Computed values

[MACE-MPA-0 (machine-learned potential)] Hf2Zr2RuRh3 (space group No. 6), Amm2 site ordering, fraction of unlike pairs = 20%: volume = 18.0 Å³/atom
[hybrid DFT (HSE06)] ZnGa2Se4 (space group Fd-3m), -3% uniaxial strain along [110]: calculated band gap = 1.26 eV [experiment: unstrained ZnGa2Se4 (phase not stated): band gap = 2.2 eV (298 K, approximate value)]
[HSEsol] Ta2RuC (space group No. 194), at 15 GPa: volume = 12.8 Å³/atom
[DFT (PBEsol)] Pd3Zn2In (space group No. 123), uniaxial strain ε = -2.4% along [100]: volume = 14.9 Å³/atom
[r2SCAN+D3(BJ)] NbNO2F6 (space group C2/m) (remark: doubtful): lattice constant a = 8.866 Å, lattice constant b = 5.983 Å, lattice constant c = 4.979 Å, mean distance to the nearest neighbour = 1.673 Å, longest distance from F to its first shell of neighbours = 1.911 Å
[DFT (r2SCAN)] AgKMnTe2 (space group No. 119): magnetic moment = 0.00 μB/atom
[DFT (PBEsol)] CoNi2O4 (space group No. 227), constrained to the CoFe2O4 lattice (remark: doubtful): calculated band gap = 0.00 eV
[TM] Ge2O3H2 (space group No. 148): median energy of the optical transitions = 9.941 eV
[DFT (PBEsol)] Fe7Mn3 (space group No. 156): formation energy = -0.02 eV/atom
[PBEsol+DMFT] Mn4P3 (space group No. 12), at 12 GPa: largest lasting moment of a d shell in the paramagnet = 1.830 μB, largest instantaneous moment of a d shell = 2.509 μB
[TASK] COSe (space group No. 160), at 1 GPa: hole mass (harmonic mean over directions) = 2.461 m_e
[rev-vdW-DF2] 1T-TiSe2 (space group No. 164), uniaxial strain ε = -0.75% along [1-100]: reflectance at 589 nm = 29.59 %, refractive index at 589 nm = 2.350, extinction coefficient at 589 nm = 1.458, refractive index at 193 nm = 0.996, extinction coefficient at 193 nm = 1.518 [experiment: unstrained TiSe2 (P-3m1): refractive index = 5.92]
[hybrid DFT (HSE06)] Y2TiCu6 (space group P6/mmm): calculated band gap = 0.00 eV
[vdW-DF2] SrSnF6 (space group No. 166): volume = 14.7 Å³/atom
[PET-OMat-S (machine-learned potential)] Zr2PdNiSi4 (space group No. 6): volume = 15.9 Å³/atom
[OFR2] LaTiAgN (space group No. 63): density of states within about 0.2 eV of the Fermi level = 0.566 states/eV per atom
[DFT (PBEsol)] K2PbCl4 (space group No. 12): hole mass (harmonic mean over directions) = 1.149 m_e, shear modulus (Hill average) = 8.30 GPa, Young's modulus (Hill average) = 21.28 GPa, Poisson's ratio (Hill average) = 0.282, longitudinal speed of sound in a polycrystal = 2.879 km/s
[SevenNet-0 (machine-learned potential)] Tl2AlF6 (space group No. 12) (remark: doubtful: it relaxed to a cell whose proportions differ from the given one's by over 8%; without LO-TO splitting): highest zone-center phonon = 500 cm-1
[evGW@r2SCAN] orthorhombic-I ZrO2, +1.5% shear deformation between [010] and [001]: calculated band gap = 5.69 eV [experiment: unstrained ZrO2 (P21/c): band gap = 5.5 eV]
[BEEF-vdW] Cu4Ga (space group No. 121): volume = 14.7 Å³/atom
[DFT (r2SCAN)] K4HgP2 (space group No. 166): volume = 35.8 Å³/atom [experiment: volume = 35.78 Å³/atom (diffraction)]
[MACE-MPA-0 (machine-learned potential)] Bi2Pb2O7 (space group No. 227): volume = 15.1 Å³/atom
[B3PW91] Zr3PtS6Se2 (space group No. 156), ε_biax = -3% in the (0001) plane: calculated smallest direct gap = 2.325 eV
[DFT (PBEsol)] CsCoS2 (space group No. 160): lowest optical phonon at the zone centre (negative if imaginary) = 77.11 cm⁻¹